First-principles data

## Ni2AgCuAl2 (Amm2)
DFT-PBEsol results
DOS within ~0.2 eV of EF: 0.376 states/eV per atom

## CdI2-type TiTe₂, -1.6% biaxial strain parallel to (0001)
r²SCAN+D3(BJ) results
theoretical VBM–CBM gap: 0.00 eV
observed: unstrained TiTe2 (P-3m1): band gap = 0 eV (metallic, no gap)